First-principles data

MACE-MPA-0 (machine-learned potential) gives AlGa2Y2N5 (I4mm, tetragonal) a heat of formation of -0.79 eV atom⁻¹.
MACE-MPA-0+D3(BJ) (machine-learned potential) gives SnZnPSb (I2_12_12_1, orthorhombic) a lowest optical phonon frequency at Γ (imaginary shown as negative) of 50.06 1/cm.
PBE gives Os (P63/mmc) a bulk modulus K of 417 GPa. Experiment gives it a bulk modulus of 380 GPa (hcp, 298 K, annealed).
PBE gives V2Nb4Mg7 (R-3m, rhombohedral) a largest atomic spin magnetic moment of 0.000 μB.
r2SCAN gives MoV2S6 (P4_2/mnm, tetragonal) (at 10 GPa) a lattice parameter along the a axis of 5.608 angstrom, a c-axis lattice parameter of 9.456 angstrom, a crystallographic density Dx of 4.358 g/cm³, an average distance from each atom to its closest neighbor of 2.237 angstrom, a minimum distance from Mo to its nearest neighbors of 2.329 angstrom and a longest center-to-vertex distance in the Mo coordination polyhedron of 2.423 angstrom.
PBE+D3(BJ) gives ordered In0.75Al0.25As (Amm2, orthorhombic) (remark: doubtful: it includes the strain energy of another functional's geometry) a heat of formation of -0.22 eV atom⁻¹.
MS2 gives a 2D form of Bi2FeSe4 a work function of 5.00 eV.
LDA gives NbNH (Pmn2_1, orthorhombic) an electronic DOS in a window of about ±0.2 eV centered on the Fermi energy of 0.722 states/eV per atom.
HSE06 predicts that a 2D form of molybdenum(IV) sulfide (MoS2) has a calculated minimum direct band gap of 2.155 eV.
PBE predicts that YNaSe2 (R-3m, rhombohedral) has a lowest optical phonon frequency at Γ (imaginary shown as negative) of 111.6 1/cm.
GLLB-SC gives lead zirconate titanate 50/50 (Pb2ZrTiO6) (P4mm, tetragonal) (-3% biaxial strain in the (100) plane) a hole effective mass (harmonic mean over directions) of 0.603 m₀.
PBE gives a sheet of ZrMoSe4 (remark: doubtful) an electronic DOS in a window of about ±0.2 eV centered on the Fermi energy of 0.653 states/eV per atom.
PBEsol predicts that GaTiSb (Fdd2, orthorhombic) (+2.4% biaxial strain in the (010) plane, other dimensions held) has an electronic DOS in a window of about ±0.2 eV centered on the Fermi energy of 0.388 states/eV per atom, an E_strain of 12.04 meV atom⁻¹ and an average in-plane stress (tensile positive) of 4.856 GPa.
PBEsol predicts that Ru2CrNbN4 (P3m1, trigonal) has a magnetization M of 0.18 μB per atom.
PBE gives Cs4BiNbCl12 (R-3m) a heat of formation of -1.64 eV atom⁻¹.
PBEsol predicts that NaZnO4 (P2/m) (+0.75% uniaxial strain along [010]) has a volume of 10.7 Å3/atom.
rev-vdW-DF2 gives stannous oxide (SnO) (Pnma, orthorhombic) a volume of 19.2 Å3/atom. Experiment gives SnO (P4/nmm) a volume of 17.48 Å³/atom (diffraction).
PET-OMAD-S (machine-learned potential) gives Cu3Ag3NAs (Pmmm, orthorhombic) a heat of formation of 0.68 eV atom⁻¹.
PET-OMat-S (machine-learned potential) predicts that Ga2Co3Fe3C (P4mm, tetragonal) (-0.5% biaxial strain in the (001) plane) has an E_strain of 0.430 meV atom⁻¹ and an average in-plane stress (tensile positive) of -1.231 GPa.
LDA predicts that GaAlO3 (Pnma, orthorhombic) (remark: doubtful: it includes the strain energy of another functional's geometry) has a heat of formation of -2.59 eV atom⁻¹.
CHGNet 0.3.0 (machine-learned potential) gives titanium (Ti) (P6/mmm, hexagonal) a Debye temperature ΘD from the average sound velocity of 118.4 K. In experiments on Ti (phase not stated), the Debye temperature is 420 K (low temperature limit).
PBEsol gives B3SbP4 (P-4m2, tetragonal) a heat of formation of -0.13 eV atom⁻¹.
PBE+D3(BJ) gives CuScAsCl (R3m) a volume of 22.1 Å3/atom.
vdW-DF-cx gives InCaNH2 (P-6m2, hexagonal) a volume of 20.0 Å3/atom.
SevenNet-0 (machine-learned potential) gives ordered Sn0.125Si0.875 (P-4m2, tetragonal) (on the lattice of GeSi7) an elastic stiffness constant C44 of 46.18 GPa, a ν_VRH of 0.326, a speed of sound (longitudinal, polycrystalline) of 7.069 km s⁻¹, a polycrystalline shear wave velocity of 3.591 km s⁻¹ and a Debye temperature ΘD from the average sound velocity of 436.0 K.
HSE06@PBE gives NaKH2S2 (Pm, monoclinic) a calculated Eg of 3.89 eV.
rigid-ion Morse (force field) gives SnFe2BaO6 (P4/mmm, tetragonal) (remark: without LO-TO splitting) a highest phonon wavenumber at q = 0 (without LO–TO splitting) of 847 1/cm.
PET-MAD-S 1.6 (machine-learned potential) gives GaSc4Y3N8 (Pmmm, orthorhombic) a volume of 12.5 Å3/atom.
rev-vdW-DF2 predicts that PdBrCl (Cc, monoclinic) has a lattice parameter along the a axis of 12.37 angstrom, a unit-cell parameter b of 3.856 angstrom, a c-axis lattice parameter of 6.463 angstrom, a crystallographic density Dx of 4.885 g/cm³, an average distance from each atom to its closest neighbor of 2.373 angstrom and a lattice angle β of the conventional cell of 101.9 deg.
PET-OMat-S+D3(BJ) (machine-learned potential) gives phosphorus(V) fluoride (PF5) (I4/m, tetragonal) a volume of 12.4 Å3/atom.
SevenNet-l3i5+D3(BJ) (machine-learned potential) predicts that CdHgSe2 (P-4m2) (-1% biaxial strain in the (001) plane) has a volume of 29.1 Å3/atom.
PBE gives BiTaS4 (Cmmm) (remark: doubtful) an electronic DOS in a window of about ±0.2 eV centered on the Fermi energy of 0.134 states/eV per atom.